Q: What does PBE give for zircon-type calcium chromate?
A: The lattice constant a is 7.334 Å, the lattice constant c is 6.304 Å, the density is 3.057 g/cm³, the mean distance to the nearest neighbour is 1.782 Å and the shortest distance between two atoms is 1.654 Å.
As measured, it has a = 7.242, c = 6.29 Å (chromatite) and a density of 3.14 g/cm³ (chromatite).

Task: estimate the r²SCAN+rVV10 result for substitutional In on the Hf site (site 5 of 5) in Hf5Se6Te4 (space group P3m1, No. 156) (dopant: In, 20%).
Answer: density of states within about 0.4 eV of the Fermi level 0.220 states/eV per atom

Task: estimate the LDA+SOC result for a sheet of ReSSe (space group R3m, No. 160) (N = 5 layers).
Answer: work function 4.53 eV

Q: What does MACE-MPA-0 (machine-learned potential) give for a neutral interstitial Li atom in Sn4Ge5Si5 (space group P1, No. 1) (28-atom supercell, elemental reference states)?
A: The formation energy is -0.21 eV.

Task: estimate the LDA result for a (100) film of RuB2 (about 7 Å thick).
Answer: work function 5.22 eV

Q: What does PBEsol give for the (010) surface of P2Te3 (space group Pnma) (5.8 Å film) (remark: doubtful: it includes the strain energy of another functional's geometry)?
A: The surface energy is 0.33 J/m².

Task: estimate the PBE+D3 result for ZnCd3Cl6Br2 (space group P3m1, No. 156) (remark: doubtful: it includes the strain energy of another functional's geometry).
Answer: formation energy -1.11 eV per atom

Task: estimate the MACE-MPA-0 (machine-learned potential) result for HfSn2SiO8 (space group C2, No. 5).
Answer: volume 22.0 Å³ per atom

Task: estimate the PBE result for Ga2AlAs3 (space group I-4m2, No. 119).
Answer: formation energy -0.39 eV per atom

Q: What does PBEsol give for the neutral Fe vacancy (next to 10 Fe and 4 P) in schreibersite (triiron phosphide) (32-site supercell, μ_Fe at the Fe-rich limit)?
A: The formation energy is 1.20 eV.

Q: What does PBE give for a (110) film of NiFe (film thickness ~9 Å, {100}-oriented with respect to the parent cubic axes)?
A: The density of states within about 0.2 eV of the Fermi level is 0.890 states/eV per atom, the spin polarisation near the Fermi level is -51.79 % and the largest spin moment on one atom is 2.886 μB.

Q: What does PBE+D3(BJ) give for the neutral Sb vacancy (5-fold site) in Sb2SSeI2 (space group Pmn21, No. 31) (24-atom supercell, elemental reference states)?
A: The formation energy is 2.82 eV.

Task: estimate the PBE result for yttrium niobate(001) surface (space group P21, No. 4) (15.8 Å thick film).
Answer: computed smallest direct gap 2.823 eV
Experiment gives bulk YNbO4 (monoclinic fergusonite, C2/c) a band gap of 4.55 eV (powder, UV-vis diffuse reflectance).

Q: What does PET-OMAD-S (machine-learned potential) give for HfZr2N3 (space group P-3m1, No. 164)?
A: The formation energy is -1.97 eV per atom.

Q: What does LDA give for MgZnO2(11-20) surface (space group R-3m, No. 166) (4.6 Å thick film)?
A: The electron affinity is 4.24 eV.

Q: What does PBE0@PBE give for a sheet of t-barium tetrafluorostannate (N = 2 layers)?
A: The electron affinity is 1.59 eV.

Q: What does PBEsol give for substitutional F on the O site (next to 2 Re) in ReMoO6 (space group P4mm, No. 99) (dopant: F, 8.33%) (remark: doubtful)?
A: The density of states within about 0.4 eV of the Fermi level is 0.228 states/eV per atom.

Q: What does revPBE give for Y3In3AlGaN8 (space group Cm, No. 8) (remark: doubtful: it includes the strain energy of another functional's geometry)?
A: The formation energy is -0.41 eV per atom.

Task: estimate the revPBE result for alpha-tungsten disilicide(001) surface (3.9 Å thick film).
Answer: work function 4.36 eV
Experiment gives WSi2 (I4/mmm) a work function of 4.7 eV (300 K).

Task: estimate the HSE06 result for a sheet of GeTiO3.
Answer: electron affinity 3.61 eV

Q: What does AM05 give for substitutional As on the P site (site 6 of 6) in GaAl5P6 (space group Pm, No. 6) (substitution level 1/12)?
A: The computed widest gap near the Fermi level is 1.421 eV and the computed gap between filled and empty levels is 1.421 eV.

Q: What does PBEsol give for BaPd2PSb (space group P4mm, No. 99)?
A: The lattice constant a is 4.328 Å, the lattice constant c is 6.021 Å, the density is 7.404 g/cm³, the mean distance to the nearest neighbour is 2.678 Å and the mean distance from P to its 5 nearest neighbours is 2.477 Å.

Q: What does PBE give for the (001) surface of In (space group Fm-3m) (9.2 Å film)?
A: The work function is 4.02 eV.
In the lab, In (I4/mmm) shows a work function of 4.1 eV (approximate).

Task: estimate the PBEsol result for substitutional Ge on the P site (site 3 of 3) in Ga2PAs (space group C2, No. 5) (substitution level 1/9) (remark: doubtful: it includes the strain energy of another functional's geometry).
Answer: substitution energy 1.34 eV